Computed values

| Compound | Symmetry | System | observed | Theory | Remark | EA [eV] |
|---|---|---|---|---|---|---|
| ZnGeF6 | R-3 | (0001) surface, ending in half a plane of Zn over 3 F, from the bulk band edges | - | DFT-HSE06 | - | 5.09 |
| Co3YO6 | C2/m, #12 | (131) facet, 3 O termination above YCo3, from the bulk band edges | - | r2SCAN+U | - | 3.00 |
| Sn3In4O12 | P1, #1 | (310) facet, InO3 termination above In3Sn2O6, from the bulk band edges | - | DFT-HSE06 | - | 4.95 |
| BiMnO(AsO4) | P-1 | (001) surface, ending in half a plane of O over Mn, from the bulk band edges | - | r2SCAN+U | - | 3.36 |
| CdSiN2 | I-42d, #122 | (101) facet, a half layer of N termination above Cd, from the bulk band edges | - | DFT-r2SCAN | - | 2.86 |
| PdCs2I2Br4 | I4/mmm, #139 | (101) facet, a half layer of I termination above Cs, from the bulk band edges | - | r2SCAN+rVV10 | - | 5.04 |
| SnCaBa2S4 | P2/m, #10 | (001) facet, a half layer of BaSn termination above S, from the bulk band edges | - | DFT-HSE06 | - | 0.95 |
| NbTaO5 | Cc, #9 | (010) facet, 2 O termination above O, from the bulk band edges | - | DFT-HSE06 | - | 4.07 |
| Ta2K3AsS11 | Cc, #9 | (110) facet, S termination above KAsS, from the bulk band edges | - | DFT-HSE06 | - | 3.19 |
| Sr4Te3S | P2/c | (10-1) surface, ending in Sr over Sr2Te3S, from the bulk band edges | - | r2SCAN+rVV10 | - | 2.52 |
| Cs3AsSe4 | Pnma, #62 | (001) facet, Cs termination above Se, 2 Se, As and 2 Cs, from the bulk band edges | - | DFT-HSE06 | - | 3.23 |
| GaInAsP | R3m, #160 | (11-20) facet, GaInAsP termination above GaInAsP, from the bulk band edges | - | DFT-HSE06 | - | 4.32 |
| Sb3AsTe6 | P21/m, #11 | (001) facet, Te termination above Sb, Te and Te, from the bulk band edges | - | DFT-HSE06 | - | 4.24 |
| Al3DyCl12 | P3112, #151 | (10-12) facet, Cl termination above 2 Cl, from the bulk band edges | - | r2SCAN+rVV10 | 4f levels left out | 3.68 |
| Zr2HfCa3N6 | C2/m, #12 | (512) facet, CaZrN2 (out of Zr2HfCa3N6) termination above Ca2HfZrN4 (out of Zr2HfCa3N6) and Zr2HfCa3N6, from the bulk band edges | - | DFT-r2SCAN | - | 2.69 |
| Bi2TeO6 | Cmce, #64 | (001) facet, a half layer of Bi2Te termination above O, from the bulk band edges | - | DFT-HSE06 | - | 3.15 |
| V3SrO9 | C2221, #20 | (010) facet, 2 O termination above 2 V, from the bulk band edges | - | DFT-r2SCAN | - | 7.71 |
| V3MoO6 | R3 | (10-11) surface, ending in O over V, O and Mo, from the bulk band edges | - | r2SCAN+U | - | 4.09 |
| TlBe2BO3F2 | R32, #155 | (10-14) facet, O termination above Be, from the bulk band edges | - | DFT-HSE06 | - | 2.46 |
| ZnMg3O4 | Cm, #8 | (11-1) facet, MgZnO2 termination above Mg2O2, from the bulk band edges | - | DFT-HSE06 | - | 2.60 |
| NiCaH3BP2O10 | C2/c, #15 | (11-1) facet, O (out of HO) termination above O, from the bulk band edges | - | DFT-HSE06 | - | 1.71 |
| Ba6SnNb4O18 | R-3m | (10-17) surface, ending in half a plane of O over Sn, from the bulk band edges | - | DFT-HSE06 | - | 1.95 |
| Ag2ZnI4 (silver tetraiodozincate) | Pmn21, #31 | (010) facet, 2 I termination above Zn, from the bulk band edges | - | r2SCAN+rVV10 | - | 4.02 |
| rocksalt calcium selenide | Fm-3m, #225 | (210) facet, CaSe termination above CaSe, from the bulk band edges | CaSe (Fm-3m): electron affinity 2.32 eV (temperature dependence of conductivity and thermionic emission) | DFT-HSE06 | - | 2.30 |
| CuLaBaSe3 | Pnma, #62 | (101) facet, Cu termination above a half layer of Se and Se, from the bulk band edges | - | DFT-HSE06 | - | 3.95 |
| DyP5 | P21/m, #11 | (010) facet, a half layer of DyP termination above P, from the bulk band edges | - | DFT-r2SCAN | 4f levels left out | 4.50 |
| BaY2O4 (barium yttrium oxide) | Fd-3m, #227 | (100) facet, a half layer of Ba termination above 2 O, from the bulk band edges | - | DFT-r2SCAN | - | 0.60 |
| CaMnSi2O6 | C2/c | (11-1) surface, ending in CaO over Si, from the bulk band edges | - | r2SCAN+U | - | 1.02 |
| paracostibite cobalt antimony sulfide | - | (001) facet, Sb termination above Co, from the bulk band edges | - | DFT-r2SCAN | - | 4.59 |
| Y2Ru2O7 (yttrium ruthenate) | Fd-3m, #227 | (110) facet, a half layer of YRu termination above 2 O, from the bulk band edges | - | DFT-r2SCAN | - | 4.21 |
| AlInCu2Te4 | I-42m, #121 | (103) facet, a half layer of Cu termination above Te, from the bulk band edges | - | DFT-HSE06 | - | 3.98 |
| spinel magnesium gallate | - | (110) facet, a half layer of O termination above a half layer of Ga, a half layer of O and MgGaO2, from the bulk band edges | - | DFT-HSE06 | - | 3.15 |